* lithium cesium chromate in F-43m, (110) facet, 5.8 Å thick: DFT-PBE (remark: doubtful) ionisation energy 5.5 eV
* In2Ga4SeS5 in Cm, two-dimensional (2D) nanosheet, 1 layer thick: PBE+D3 calculated minimum direct band gap 1.993 eV
* ordered Sc0.8In0.2N in I4/mmm: DFT (r2SCAN) a-axis length 3.208 angstrom, cell length c 22.79 angstrom
* WC-type niobium(III) nitride, (11-20) facet, 10.3 Å thick: DFT-PBE mean nearest-neighbour distance 2.171 angstrom, slab thickness d between the centres of the outermost atoms 8.688 angstrom, shortest nearest-neighbor distance 2.058 angstrom
* ordered MoS0.75Te1.25 in Pm: rev-vdW-DF2 a-axis length 5.854 angstrom, b-axis lattice constant 3.394 angstrom, cell length c 13.75 angstrom
* PtCuSn2 in P-6m2, neutral copper-site vacancy, supercell size: 32 atoms: DFT-PBEsol DOS within ~0.4 eV of E_F 0.393 states/eV per atom
* Al6As2PSb3 in P31m: DFT-PBEsol G_H 32.55 GPa, polycrystalline Young's modulus (Hill) 83.17 GPa, maximum zone-centre phonon frequency ω_max of the modelled cell 400.8 cm-1, ΔE_mix vs. P3m1 Al2AsSb and P3m1 Al2PSb -1.171 meV atom⁻¹
* In in I4/mmm, (100) surface, 8.4 Å film: WC (remark: doubtful: it includes the strain energy of another functional's geometry) surface energy σ 0.5 J/m^2 [measured: In (I4/mmm): mean surface energy 0.63 J/m² (generally measured just below the melting point)]
* ordered PtS0.5Te0.5 in R3m, two-dimensional (2D) nanosheet, number of layers: 3: optB88-vdW calculated electronic band gap 0.0 eV
* TiWAl6 in P4/mmm, Sc substituting for Ti, 1 in 4: DFT (r2SCAN) DOS within ~0.4 eV of E_F 0.287 states/eV per atom
* CuAu-ordered In0.5Ga0.5P: SCAN ΔE_mix vs. F-43m InP and F-43m GaP 30.62 meV atom⁻¹
* 3R-niobium(IV) selenide in R3m, two-dimensional (2D) nanosheet, number of layers: 3: DFT-PBEsol work function 5.6 eV [measured: NbSe2 (P63/mmc): work function 5.9 eV]
* MnFeGaAs in P21: SevenNet-0 (machine-learned potential) minimum optical phonon frequency ω_min at the Γ point (imaginary modes negative) 82.81 cm-1
* Mo2Fe in Fmmm, (001) facet, 12.9 Å thick: DFT-PBE work function 4.9 eV
* tetragonal tin(II) oxide: DFT-PBEsol DOS within ~0.2 eV of E_F 0.041 states/eV per atom
* HfZrTiSnS8, two-dimensional (2D) nanosheet: GLLB-SC directionally averaged hole effective mass (harmonic mean) 0.404 m0
* Ba2Sn2HfZr3O12 in Cm: MACE-MPA-0+D3(BJ) (machine-learned potential) atomic volume 15 Å^3/atom
* WSeTe in P63mc, two-dimensional (2D) nanosheet, number of layers: 2: rev-vdW-DF2 (remark: doubtful) electron affinity (EA) 4.7 eV
* ordered Mg0.5Zn0.5Se in R3m, (11-20) facet, 6.1 Å thick: DFT (LDA) mean nearest-neighbour distance 2.401 angstrom, slab thickness d between the centres of the outermost atoms 4.432 angstrom, shortest nearest-neighbor distance 2.339 angstrom
* rocksalt strontium monotelluride, (110) facet, 4.7 Å thick: HSE06+D3(BJ) calculated minimum direct band gap 2.975 eV [measured: bulk SrTe (Fm-3m): smallest direct gap 3.6 eV (optical spectroscopy)]
* LaGdH6 in R-3m, neutral lanthanum-on-gadolinium antisite, supercell size: 32 atoms: DFT-PBE DOS within ~0.4 eV of E_F 0.105 states/eV per atom, near-E_F spin polarization -80.30 %, net magnetic moment of the simulation cell (spin only) 20.78 Bohr magnetons, max. atomic spin moment m_s 6.717 Bohr magnetons
* CsRbW4O12 in F-43m: DFT-PBE (remark: doubtful: the cell and its end members may not have kept one structure) ΔE_mix vs. Fd-3m CsW2O6 and Fd-3m RbW2O6 0.054 meV atom⁻¹
* CdSnSb2 in R3m, (11-20) surface, 7.1 Å film: DFT (LDA) DOS within ~0.2 eV of E_F 0.562 states/eV per atom
* SrFeO2 in P4/mmm, bismuth replacing iron, 1/8 substitution: DFT-PBEsol DOS within ~0.4 eV of E_F 0.458 states/eV per atom, near-E_F spin polarization -62.33 %, net magnetic moment of the simulation cell (spin only) 21.53 Bohr magnetons, max. atomic spin moment m_s 3.031 Bohr magnetons